Calculated properties

With PBE, we obtain for copper diphosphide (CuP2) (P21/c) ((010) in-plane biaxial strain of +1%, no out-of-plane cell relaxation) a computed minimum vertical band gap of 0.874 eV.
Calculations on tetragonal rutile tin dioxide (+1% (001) biaxial strain) with MACE-MPA-0 (machine-learned potential) yield an atomic volume of 13 A^3/atom. When unstrained SnO2 (P42/mnm) is measured, the volume is 11.92 Å³/atom (diffraction).
Calculations on RuSiV (F-43m) with PBEsol yield a lowest optical phonon frequency at Γ (imaginary shown as negative) of 210.7 cm⁻¹.
With LDA, we obtain for Hg5S3Se2 (I-4m2) an atomic volume of 26 A^3/atom.
With LDA, we obtain for CPbSnTi (Pmm2) (under 3 GPa) (remark: doubtful) a ⟨v_F⟩ of 4.115 10⁵ m/s.
With PBE, we obtain for C3Hf4N (R-3m) (-0.5% (0001) biaxial strain) a unit-cell edge length a of 3.256 Å, a cell length c of 32.07 Å, a density ρ of 12.93 g cm⁻³, a mean nearest-neighbor separation of 2.281 Å, a shortest C–X distance (X in the first shell) of 2.256 Å and a maximum distance from C to its first-shell neighbors of 2.345 Å.
With r2SCAN+rVV10, we obtain for β-CdH2O2 (uniaxial [11-20] strain of +4.5%) a unit-cell edge length a of 3.499 Å, a cell length c of 4.505 Å, a density ρ of 4.937 g cm⁻³, a mean nearest-neighbor separation of 1.234 Å, a shortest O–X distance (X in the first shell) of 0.969 Å and a maximum distance from O to its first-shell neighbors of 0.969 Å. In experiments on unstrained CdH2O2 (CdI2 type, P-3m1), a = 3.48, c = 4.67 Å. In experiments on unstrained CdH2O2 (P-3m1), the density is 4.79 g/cm³ (given as specific gravity).
Calculations on willemite-II silicon nitride ((111) in-plane biaxial strain of +3%, no out-of-plane cell relaxation) with MACE-MPA-0 (machine-learned potential) yield an elastic strain energy of 33.63 meV atom⁻¹ and a mean in-plane stress (negative in compression) of 17.18 GPa.
Calculations on AsIV (P-6m2) with rev-vdW-DF2 yield a density ρ of 5.282 g cm⁻³, a mean nearest-neighbor separation of 2.671 Å, a unit-cell edge length a of 3.798 Å, a cell length c of 12.72 Å and an average nearest-neighbor distance at the 6-coordinate V site of 2.682 Å.
Calculations on Cr3MoN2 (Imm2) with MACE-MPA-0 (machine-learned potential) yield a bulk modulus B_0 of 200 GPa.
Calculations on C3Pb2Si3Sn2 (R3m) with PET-OMat-S (machine-learned potential) yield an atomic volume of 19 A^3/atom.
With MACE-MPA-0 (machine-learned potential), we obtain for ordered Cd0.5Zn0.5SnO3 (R3) (ordering with R3 symmetry, 100% of pairs unlike) a total energy minus that of the R3 configuration in which 46% of pairs are unlike of 13.80 meV atom⁻¹.